First-principles data

crystal  space group  system  method  remark  result  experiment
Ba1 Mn2 P2  I4/mmm  -  DFT (PBE)  -  density of states within about 0.2 eV of the Fermi level 0.601 states/eV per atom; spin polarisation near the Fermi level -36.72 %; largest spin moment on one atom 1.443 μB  Ba1 Mn2 P2 (ThCr2Si2-type tetragonal, I4/mmm): ordered moment 4.2 μB (powder, for Mn, neutron diffraction)
fluorite HfH2  Fm-3m  -  DFT (PBEsol)  doubtful: the average over energy may be far from the value at the Fermi level itself, and can even change the other way  density of states within about 0.2 eV of the Fermi level 0.401 states/eV per atom  -
rock-salt boron phosphide  -  -  optB88-vdW  -  density of states within about 0.2 eV of the Fermi level 0.381 states/eV per atom; mean Fermi velocity 11.15 10⁵ m/s  -
B2 Fe2 Y1  I4/mmm  -  DFT (PBE)  -  density of states within about 0.2 eV of the Fermi level 0.731 states/eV per atom; spin polarisation near the Fermi level -44.48 %; largest spin moment on one atom 0.726 μB  -
Ni2AgSn  Fm-3m  -  LAK  -  density of states within about 0.2 eV of the Fermi level 0.571 states/eV per atom; mean Fermi velocity 6.265 10⁵ m/s  -
Pt1 Ru3  Imm2  -  DFT (PBEsol)  -  density of states within about 0.2 eV of the Fermi level 1.060 states/eV per atom; mean Fermi velocity 3.959 10⁵ m/s  -
hexagonal molybdenum phosphide  -  pressure: 4.5 GPa  DFT (PBE)  -  density of states within about 0.2 eV of the Fermi level 0.388 states/eV per atom; mean Fermi velocity 6.217 10⁵ m/s; Drude plasma energy (mean over directions) 5.508 eV; Drude plasma energy (in the basal plane) 5.202 eV; Drude plasma energy (along c) 6.075 eV; resistivity times mean free path, ρλ (mean over directions) 11.11 10⁻¹⁶ Ω m²  -
Cd3STe2  P-3m1  -  DFT (PBEsol)  -  density of states within about 0.2 eV of the Fermi level 0.311 states/eV per atom  -
Ti2SiGe  P2/m  +1.5% biaxial strain in the (001) plane  WC  -  density of states within about 0.2 eV of the Fermi level 0.567 states/eV per atom  -
As  Pm-3m  -  DFT-LDA  -  density of states within about 0.2 eV of the Fermi level 0.414 states/eV per atom; mean Fermi velocity 16.06 10⁵ m/s; shear modulus (Hill average) 43.27 GPa; Young's modulus (Hill average) 112.7 GPa; energy relative to the Cmce structure 19.46 meV/atom; Poisson's ratio (Hill average) 0.302  As (R-3m): Young's modulus 39 GPa
LaBiFe2O6  R32  at 7.5 GPa  DFT (PBEsol)  doubtful  density of states within about 0.2 eV of the Fermi level 0.492 states/eV per atom  -
Bi1 Mg1  P6̄m2  (0001)-plane biaxial strain: +2%, cell clamped out of plane  RPBE  -  density of states within about 0.2 eV of the Fermi level 0.535 states/eV per atom; mean Fermi velocity 9.793 10⁵ m/s  -
L12 TiPt3  Pm-3m  -  DFT (PBE)  doubtful  density of states within about 0.2 eV of the Fermi level 0.371 states/eV per atom  -
N2 Ti1 Zr1  P3̄m1  fixed ZrMoN₂ cell  SCAN  -  density of states within about 0.2 eV of the Fermi level 0.511 states/eV per atom  -
LaB6  Pm-3m  on the lattice of GdB6  DFT (PBEsol)  -  density of states within about 0.2 eV of the Fermi level 0.121 states/eV per atom  -
Mo5 W3  C2/m  -  r2SCAN meta-GGA  -  density of states within about 0.2 eV of the Fermi level 0.472 states/eV per atom  -
Mo1 N2 Ru1  P3m1  -  DFT (PBEsol)  -  density of states within about 0.2 eV of the Fermi level 0.667 states/eV per atom  -
Ir1 Ru1  Pm3̄m  -  revPBE  -  density of states within about 0.2 eV of the Fermi level 1.730 states/eV per atom; mean Fermi velocity 3.635 10⁵ m/s; spin polarisation near the Fermi level 1.92 %; largest spin moment on one atom 0.748 μB  -
Co3 Rh3 Ti2  P4̄m2  (001)-plane biaxial strain: +1.5%, cell clamped out of plane  DFT (PBE)  -  density of states within about 0.2 eV of the Fermi level 1.293 states/eV per atom; spin polarisation near the Fermi level -24.68 %; largest spin moment on one atom 1.140 μB; energy relative to the unstrained cell 6.891 meV/atom; mean in-plane stress, positive in tension 5.379 GPa  -
HfRuSi2  Pmma  -  r2SCAN meta-GGA  -  density of states within about 0.2 eV of the Fermi level 0.501 states/eV per atom  -
Ag3 Au2 Pd1 Sn2  Pm  -  DFT (PBE)  -  density of states within about 0.2 eV of the Fermi level 0.300 states/eV per atom  -
PbGeCS  P3m1  -1.5% biaxial strain in the (0001) plane, other dimensions held  PBEsol+D3(BJ)  doubtful  density of states within about 0.2 eV of the Fermi level 0.154 states/eV per atom  -
Cl2 N2 Ni1 Zn1  Amm2  -  DFT-LDA  -  density of states within about 0.2 eV of the Fermi level 0.420 states/eV per atom  -
Zr4CN3  Pm-3m  -2.4% biaxial strain in the (001) plane  DFT (PBE)  -  density of states within about 0.2 eV of the Fermi level 0.277 states/eV per atom  -
Hf2 S3 Te1  P3m1  -  PBE+D3(BJ)  -  density of states within about 0.2 eV of the Fermi level 0.408 states/eV per atom  -
Cu1 Pt1  Pm3̄m  -  DFT (PBEsol)  -  density of states within about 0.2 eV of the Fermi level 1.074 states/eV per atom; mean Fermi velocity 3.039 10⁵ m/s  -
TaWGa6  C2/m  -  WC  -  density of states within about 0.2 eV of the Fermi level 0.455 states/eV per atom  -
CoNiSi4  R-3m  -0.75% uniaxial strain along [0001]  DFT (PBE)  -  density of states within about 0.2 eV of the Fermi level 0.178 states/eV per atom  -
NiAuSi4  P4/mmm  at 6 GPa  revTPSS  doubtful  density of states within about 0.2 eV of the Fermi level 0.365 states/eV per atom  -
Ir1 Re3  I4/mmm  -2% equibiaxial strain in (001)  DFT (PBEsol)  -  density of states within about 0.2 eV of the Fermi level 0.716 states/eV per atom; mean Fermi velocity 5.843 10⁵ m/s; energy relative to the unstrained cell 26.86 meV/atom; mean in-plane stress, positive in tension -15.50 GPa  -
CuInO2  P4mm  at 2 GPa  revPBE  -  density of states within about 0.2 eV of the Fermi level 0.329 states/eV per atom; mean Fermi velocity 5.223 10⁵ m/s  -
Cu3Au-type PaIr₃  -  +1.2% equibiaxial strain in (001)  r2SCAN meta-GGA  -  density of states within about 0.2 eV of the Fermi level 0.453 states/eV per atom; mean Fermi velocity 6.468 10⁵ m/s; energy relative to the unstrained cell 6.697 meV/atom; mean in-plane stress, positive in tension 5.239 GPa  -